Computed values

1. orthorhombic ordered Cd₀.₂₅Zn₀.₇₅Se (space group Amm2): PBE volume 25 Å³/atom
2. MnFeAs (space group P4/nmm): PET-OMat-S (machine-learned potential) volume 14 Å³/atom; vs expt.: volume 14.00 Å³/atom (diffraction)
3. NaNbO3 (space group R3c): MACE-MPA-0 (machine-learned potential) volume 13 Å³/atom; vs expt.: volume 11.93 Å³/atom (84 K, diffraction)
4. tetragonal SrFe₂ZrO₆ (space group P4/mmm), at 6 GPa: SevenNet-0 (machine-learned potential) volume 11 Å³/atom
5. tetragonal KBiO₂ (space group P4mm): r2SCAN+D4 volume 17 Å³/atom; vs expt.: KBiO2 (C2/c): volume 18.92 Å³/atom (diffraction)
6. CdZnO2 (space group Pmc21), +1.5% biaxial strain in the (010) plane: PBE+D3(BJ) volume 14 Å³/atom
7. PbBi (space group P4/mmm), -2% biaxial strain in the (110) plane: PBEsol volume 30 Å³/atom
8. La2CuSi (space group P4/mmm): PBE volume 25 Å³/atom
9. rhombohedral ordered GaAl₀.₅In₀.₅O₃ (space group R3): PBEsol volume 10 Å³/atom
10. trigonal In₂CuSn (space group P3m1): PET-OMat-S (machine-learned potential) (remark: doubtful: it relaxed to a cell whose proportions differ from the given one's by over 8%) volume 24 Å³/atom
11. monoclinic ordered W₀.₅Mo₀.₅Si₂ (space group P2), -0.8% (001) biaxial strain: PBEsol volume 13 Å³/atom
12. cubic K₂NaAsCl₆ (space group Fm3̄m), at 1 GPa: r2SCAN+D3(BJ) volume 26 Å³/atom
13. tetragonal ordered Hf₀.₅Zr₀.₅O₂ (space group P4̄m2), +1.6% (001) biaxial strain: LDA volume 11 Å³/atom
14. Al2TeSe (space group P4/mmm): r2SCAN volume 21 Å³/atom
15. tetragonal LuNi₂B₂C (space group I4/mmm): rSCAN volume 10 Å³/atom
16. monoclinic ordered In₀.₅Ga₁.₅O₃ (space group Cm), under uniaxial strain of -2% in the [100] direction: GFN1-xTB (tight binding) volume 12 Å³/atom
17. tetragonal CuTlSe₂ (space group I4̄2d), -2.25% (110) biaxial strain: PBE+D3(BJ) volume 25 Å³/atom; vs expt.: unstrained CuTlSe2 (I-42d): volume 24.81 Å³/atom (diffraction)
18. SnSiO4 (space group Cmmm): rigid-ion Morse (force field) volume 10 Å³/atom
19. trigonal ZrSi₅C₅Sn (space group P3m1): MACE-MPA-0 (machine-learned potential) volume 13 Å³/atom
20. GaAlSb2 (space group P3m1): PBE volume 30 Å³/atom
21. trigonal ordered Hg₀.₅Zn₀.₅S (space group P3m1), under uniaxial strain of +0.8% in the [0001] direction: PBE volume 23 Å³/atom
22. hexagonal ZnSiN₂ (space group P6̄m2): LDA volume 11 Å³/atom
23. Li2HfTa (space group Pmm2): SevenNet-l3i5 (machine-learned potential) volume 19 Å³/atom
24. W3MoO12 (space group P4), +2% biaxial strain in the (001) plane: PBEsol volume 14 Å³/atom